Benchmark for EuO (Fm-3m)

Density
- calculated, DFT (r2SCAN): 8.68 g/cm³
- calculated, hybrid DFT (HSE06): 8.3 g/cm³
- calculated, DFT-PBEsol: 9.102 g/cm³
- calculated, r2SCAN+rVV10: 8.82 g/cm³
- calculated, DFT-PBE: 8.604 g/cm³
- expt.: 8.16 g/cm³ (cubic, theoretical density)
- expt.: 8122 kg/m³, or 8.122 g/cm³ (B1 (NaCl))
- expt.: 8.25 g/cm³ (halite, calculated from molar volume)
- expt.: 8.2 g/cm³

Curie temperature
- calculated, r2SCAN+U: 146 K
- expt.: 69.3 K (Eu-rich samples)
- expt.: 69 K (rock-salt, bulk)
- expt.: 70.3 K

C44
- calculated, BEEF-vdW: 53.1 GPa
- calculated, BLYP: 54.9 GPa
- calculated, PBE0: 56.6 GPa
- calculated, vdW-DF3-opt2: 56.3 GPa
- calculated, B3LYP: 57 GPa
- calculated, DFT (r2SCAN): 55.5 GPa
- calculated, LAK: 54.4 GPa
- calculated, DFT-PBE: 55.8 GPa
- calculated, revPBE+D3: 54.5 GPa
- calculated, vdW-DF-cx: 56.2 GPa
- calculated, hybrid DFT (HSE06): 56.7 GPa
- calculated, DFT (LDA): 61.4 GPa
- calculated, DFT-PBEsol: 58.7 GPa
- calculated, vdW-DF2: 51.7 GPa
- expt.: 54.2 GPa (single crystal, 78 K, ultrasonic velocities)
- expt.: 54 GPa (ultrasonic velocity)

Curie-Weiss temperature
- calculated, r2SCAN+U: 177 K
- expt.: 74.2 K

Band gap
- calculated, r2SCANh: 0.00 eV
- calculated, mBJ, on the r2SCAN structure: 0.00 eV
- calculated, TASK, on the r2SCAN structure: 0.00 eV
- calculated, DFT (r2SCAN): 0.00 eV
- calculated, hybrid DFT (HSE06): 0.22 eV
- calculated, LAK, on the r2SCAN structure: 0.00 eV
- calculated, RPBE: 0.00 eV
- calculated, DFT-PBE: 0.00 eV
- calculated, PBE0: 0.89 eV
- calculated, DFT (LDA): 0.00 eV
- calculated, HSEsol: 0.00 eV
- calculated, AM05: 0.00 eV
- calculated, DFT-PBEsol: 0.00 eV
- calculated, PBEsol with Hubbard-I f levels, on the r2SCAN structure: 0.90 eV
- expt.: 1.12 eV (optical gap, rock salt, 4f-5d absorption edge)
- expt.: 1.1 eV (optical gap, NaCl type, onset of absorption, approximate, bulk powder or single crystal, optical absorption)
- expt.: 1.17 eV (optical gap, single crystal, just above the Curie temperature, 4f to 5d t2g edge, optical absorption edge)

Volume
- calculated, DFT-PBEsol: 15.3 Å³/atom
- calculated, DFT (LDA): 14.74 Å³/atom
- calculated, DFT-PBE: 16.17 Å³/atom
- calculated, SevenNet-l3i5 (machine-learned potential): 16.41 Å³/atom
- calculated, MACE-MPA-0 (a learned potential that was trained on PBE), at its own relaxed structure and not DFT's: 16.41 Å³/atom
- calculated, hybrid DFT (HSE06): 16.81 Å³/atom
- calculated, r2SCAN+rVV10: 15.82 Å³/atom
- calculated, PET-OMATPES (a learned potential that was trained on r2SCAN), at its own relaxed structure and not DFT's: 15.94 Å³/atom
- calculated, vdW-DF-cx: 15.48 Å³/atom
- calculated, BEEF-vdW: 16.9 Å³/atom
- calculated, DFT (r2SCAN): 16.07 Å³/atom
- calculated, PBEsol, at 300 K with vibrations, on the crystal relaxed again in that: 15.54 Å³/atom
- calculated, PBE0: 16.82 Å³/atom
- calculated, r2SCAN+D3: 15.87 Å³/atom
- expt.: 17.01 Å³/atom (diffraction)

Lattice constant a
- calculated, PBE0: 5.124 Å
- calculated, DFT (r2SCAN): 5.047 Å
- calculated, DFT (LDA): 4.904 Å
- calculated, hybrid DFT (HSE06): 5.123 Å
- calculated, optB86b-vdW: 5.011 Å
- calculated, vdW-DF-cx: 4.985 Å
- calculated, B3LYP: 5.179 Å
- calculated, revPBE: 5.115 Å
- calculated, vdW-DF2: 5.182 Å
- calculated, BLYP: 5.143 Å
- calculated, r2SCAN+D4: 5.034 Å
- calculated, DFT-PBE: 5.057 Å
- calculated, RPBE: 5.134 Å
- calculated, DFT-PBEsol: 4.965 Å
- expt.: 5.14 Å (NaCl type, 298 K)
- expt.: 5.144 Å (rock salt, 300 K)
- expt.: 5.144 Å (298.15 K)

Formation energy
- calculated, DFT-PBE: -2.794 eV/atom
- calculated, DFT-PBEsol: -2.942 eV/atom
- calculated, PBE0: -2.76 eV/atom
- calculated, hybrid DFT (HSE06): -2.738 eV/atom
- calculated, revPBE+D3: -2.871 eV/atom
- calculated, optB86b-vdW: -3.033 eV/atom
- calculated, DFT (LDA): -3.211 eV/atom
- calculated, revPBE: -2.614 eV/atom
- calculated, optB88-vdW: -3.097 eV/atom
- calculated, r2SCAN0: -2.927 eV/atom
- calculated, MACE-MPA-0 (a learned potential that was trained on PBE), at its own relaxed structure and not DFT's: -2.754 eV/atom
- calculated, HSE06+D3: -2.94 eV/atom
- calculated, DFT (r2SCAN): -3.03 eV/atom
- calculated, HSEsol: -2.863 eV/atom
- expt.: -589.9 kJ/mol, or -3.057 eV/atom (formation enthalpy, cubic, 298 K)

Electronic dielectric constant
- calculated, hybrid DFT (HSE06): 8.76
- expt.: 4.5 (optical measurement)
- expt.: 5
- expt.: 4.6

Static dielectric constant
- calculated, hybrid DFT (HSE06): 47.7
- expt.: 24